Benchmark for C6H6CrN4S2 (P212121)

Volume. Calculations give 12.8 Å³/atom with r²SCAN+rVV10. Experiment gives 13.91 Å³/atom (295 K, diffraction).